Y$_2$CI$_2$, two-dimensional crystal / DFT-r2SCAN / lattice constant a: 3.877 Å / height between the outermost atoms: 6.933 Å
MgCd3Zn2O6 in R3, Al substituting for Mg, 1 in 4 / DFT-r2SCAN / lattice constant a: 5.832 Å / lattice constant c: 16.96 Å / mean distance from the doped site to its 4 nearest neighbours: 1.808 Å / change in volume per atom: -0.454 %
TiNbSe$_4$ in No. 12 / DFT-PBEsol / lattice constant a: 15.09 Å / lattice constant b: 5.071 Å / lattice constant c: 7.799 Å / density: 5.379 g/cm³ / mean distance to the nearest neighbour: 2.488 Å / β of the conventional cell: 109.2 °
8H-SiC, Zn$_{Si}$ center (site 4 of 4), 12.5% Zn substitution / DFT-r2SCAN / lattice constant a: 3.072 Å / lattice constant c: 20.71 Å / mean distance from the doped site to its 4 nearest neighbours: 2.071 Å / change in volume per atom: 2.490 %
CaMgY$_2$ in No. 123 / DFT-r2SCAN / lattice constant a: 3.789 Å / lattice constant c: 9.129 Å / density: 3.068 g/cm³ / mean distance to the nearest neighbour: 3.379 Å / shortest distance between two atoms: 3.242 Å
CaLa2CrO6 in R-3, F substituting for O, 1 in 18 / DFT-r2SCAN / lattice constant a: 5.737 Å / lattice constant c: 13.88 Å / mean distance from the doped site to its nearest neighbour: 2.279 Å / change in volume per atom: 1.899 %
Cs2PbCrCl6 in I4/m, Bi substituting for Pb, 1 in 4 / DFT-PBEsol / lattice constant a: 7.444 Å / lattice constant c: 10.53 Å / mean distance from the doped site to its 6 nearest neighbours: 2.757 Å / change in volume per atom: 0.061 %
zinc-blende AlAs in No. 216 / DFT-PBEsol / lattice constant a: 5.681 Å / density: 3.692 g/cm³ / mean distance to the nearest neighbour: 2.460 Å / mean distance from As to its 4 nearest neighbours: 2.460 Å [experiment: a = 5.64 Å (zincblende (B3)), density = 3.72 g/cm³]
LaAu$_4$AgGa$_2$ in No. 166, Cd$_{Ag}$ center, site fraction 1/4 / DFT-r2SCAN / lattice constant a: 4.445 Å / lattice constant c: 28.39 Å / mean distance from the doped site to its 8 nearest neighbours: 2.856 Å / change in volume per atom: 0.723 %
Al$_4$PAs$_3$ in No. 31, Ti$_{Al}$ center (site 3 of 4), site fraction 1/16 / DFT-r2SCAN / lattice constant a: 4.000 Å / lattice constant b: 15.98 Å / lattice constant c: 5.619 Å / mean distance from the doped site to its 4 nearest neighbours: 2.476 Å / change in volume per atom: 0.790 %
CaCu$_{12}$ in No. 12 / DFT-r2SCAN / lattice constant a: 9.664 Å / lattice constant b: 8.396 Å / lattice constant c: 4.786 Å
ScBi$_4$SbTe$_9$ in No. 8, Pb$_{Bi}$ center (site 3 of 4), site fraction 1/12 / r2SCAN+D3(BJ) / lattice constant a: 20.88 Å / lattice constant b: 4.307 Å / lattice constant c: 14.45 Å / mean distance from the doped site to its 6 nearest neighbours: 3.195 Å / change in volume per atom: -0.826 %
Ti$_3$Ru$_2$Cu in No. 123 / DFT-r2SCAN / lattice constant a: 3.062 Å / lattice constant c: 9.189 Å
TaW$_3$S$_4$Se$_4$ in No. 6, Bi$_{W}$ center (site 3 of 3), site fraction 1/6 / r2SCAN+D3(BJ) / lattice constant a: 5.847 Å / lattice constant b: 3.379 Å / lattice constant c: 12.61 Å / mean distance from the doped site to its 6 nearest neighbours: 2.693 Å / change in volume per atom: 5.428 %
LaPd$_2$Al$_3$ in No. 191 / DFT-r2SCAN / lattice constant a: 5.495 Å / lattice constant c: 4.256 Å [experiment: a = 5.508, c = 4.227 Å (diffraction)]
Ca$_2$GaAl$_2$ in No. 12, Li$_{Ga}$ center, site fraction 1/6 / DFT-r2SCAN / lattice constant a: 11.01 Å / lattice constant b: 4.519 Å / lattice constant c: 11.09 Å / mean distance from the doped site to its 4 nearest neighbours: 2.760 Å / change in volume per atom: 1.137 %